As measured, NbS2 (3-layer polytype, R3m) at ambient pressure has a highest zone-centre phonon of 450 cm⁻¹ (Raman spectroscopy). NbS2 in R-3m (pressure: 1 GPa) was studied in HSE06+D3(BJ) (remark: without LO-TO splitting), where its highest zone-center phonon equals 437 cm⁻¹. B6NP5 in Pmm2 was studied in r2SCAN, where its volume equals 10.7 Å³ per atom. Hf2ZrSe5S in Cm was studied in PET-MAD-S 1.6 (machine-learned potential), where its transverse speed of sound in a polycrystal equals 2.211 km/s and its elastic Debye temperature equals 249.0 K. AgCd2InS4 in I-42m was studied in PBEsol, where its elastic constant C13 equals 55.69 GPa, its elastic constant C33 equals 74.32 GPa, its elastic constant C44 equals 24.71 GPa, its Poisson's ratio (Hill average) equals 0.375, its longitudinal speed of sound in a polycrystal equals 4.147 km/s and its transverse speed of sound in a polycrystal equals 1.853 km/s. Si7Ge9 in P3m1 (+2.4% uniaxial strain along [0001], other dimensions held) was studied in LDA, where its energy relative to the unstrained cell equals 7.169 meV/atom and its uniaxial stress, positive in tension equals 4.513 GPa. As measured, unstrained ZnSe (F-43m) has a band gap of 2.67 eV (300 K, direct). Within vdW-DF3-opt1, zinc-blende ZnSe (+1.8% shear deformation between [110] and [001]) is found to have a calculated band gap of 1.08 eV. Ca2AuSb in Fm-3m was studied in r2SCAN, where its density equals 6.279 g/cm³, its mean distance to the nearest neighbour equals 3.248 Å, its lattice constant a equals 7.500 Å and its mean distance from the Sb site to its 8 nearest neighbours equals 3.248 Å. Experiment gives unstrained GaSe0.5S0.5 (alloy, layered hexagonal, P63/mmc) a highest zone-centre phonon of 340 cm⁻¹ (Raman spectroscopy). Within r2SCAN+D3(BJ), ordered GaSe0.5S0.5 in P3m1 (uniaxial strain ∥ [1-100]: +0.5%) (remark: without LO-TO splitting) is found to have a highest zone-center phonon of 342 cm⁻¹.